In the lab, YV2Fe10 (ThMn12 type, I4/mmm) shows an ordered moment of 1.16 μB (for Fe, 4.2 K, 8j site, neutron diffraction). According to GGA-PBE, the Y-V-Fe compound YV₂Fe₁₀ (Immm) has a largest single-site spin moment (m_max) of 2.380 μ_B.

At the GGA-PBEsol level, Zr₃SiO₈ (I-42m) shows a harmonic average of the effective mass of holes over crystal directions of 2.024 m_0, a GH of 39.66 GPa, a Hill-averaged Young's modulus of 112.4 GPa, a C11 of 365.9 GPa and a C12 of 220.7 GPa.

In experiments on VCo2Sn (Fm-3m), the volume is 13.46 Å³/atom (diffraction). According to r²SCAN, the V-Co-Sn compound VCo₂Sn (Fm-3m) has a V/N of 13 Å³ per atom.

At the HSE level, Na3N (Pm-3m) shows a mean density of states in a window of roughly ±0.2 eV centred on EF of 0.606 states/eV per atom and a mean Fermi velocity ⟨vF⟩ of 1.102 10⁵ m/s.

According to PET-OMat-S (machine-learned potential), CaCrCoC2 (I-4m2) (remark: without LO-TO splitting) has a top zone-centre optical mode of 584 1/cm.

At the r²SCAN level, HfTiCSi (Pm) (under biaxial strain of +3% in the (100) plane) shows a V/N of 15 Å³ per atom.

At the GGA-PBEsol level, Sb2RuFeO6 (P4/mmm) shows a V/N of 12 Å³ per atom.

According to MACE-MPA-0 (machine-learned potential), TiReSe₂Te₂ (C2/m) (remark: doubtful: it includes the strain energy of another functional's geometry) has a formation enthalpy of -0.4 eV per atom.

At the M06-SX level, TaSi₃C₄ (Amm2) (P = 6 GPa) shows a computed band gap Eg of 0.0 eV.

At the LAK level, Si₂H₂Cl₄ (P2₁/c) shows a computed minimum direct band gap of 5.178 eV.

According to GGA-PBEsol, barium titanium vanadium oxide (BaTiV₂O₈) (P-3m1) (remark: without LO-TO splitting) has a top zone-centre optical mode of 975 1/cm.

According to GGA-PBEsol, Ag₃AsSSe₃ (Cm) has a V/N of 24 Å³ per atom.

At the rVV10 level, CaH₂Se₂ (P-3m1) shows a C33 of 22.62 GPa, a C44 of 10.01 GPa and a νH of 0.314.

According to GGA-PBEsol, gold rhodium oxide (AuRhO₂) (R-3m) (remark: doubtful) has a static dielectric constant of 17.

According to GGA-PBEsol, chalcopyrite MgSiAs₂ (I-42d) has a median of the optical transition energies of 3.862 eV.

According to PBEsol+U, Tl4MnPbF12 (R-3m) (at 6 GPa) has a computed band gap Eg of 1.5 eV.

At the HSE06+D3(BJ) level, MgSn2Zn3O6 (P4mm) shows a computed band gap Eg of 1.7 eV.

At the PET-OMat-S (machine-learned potential) level, Ta3Co7NiAl (P3m1) shows a C44 of 47.68 GPa, a νH of 0.337, a polycrystalline longitudinal sound velocity of 5.191 km s⁻¹, a S-wave velocity of the polycrystalline material of 2.577 km s⁻¹ and a ΘD (elastic) of 371.3 K.

At the HSE06+D3(BJ) level, C₂H₆Te₆ (P2₁/c) shows a mean density of states in a window of roughly ±0.4 eV centred on EF of 0.164 states/eV per atom.

At the BEEF-vdW level, the Ho-Fe-Cu compound HoFe₃Cu₂ (P6/mmm) shows a formation enthalpy of 0.1 eV per atom.

At the TM level, SbSeBr (P3m1) shows a median of the optical transition energies of 3.670 eV.

According to HSE12+SOC, the Pd-Zn-Al compound Pd₅Zn₄Al (P4/mmm) has a computed band gap Eg of 0.0 eV.

At the vdW-DF-C09 level, PdPbF6 (R-3m) shows a formation enthalpy of -1.9 eV per atom.

According to r²SCAN, Mn2Pd4SiGe (Amm2) (spins alternating (100) planes) has a magnetic moment of 0.0 μB/atom.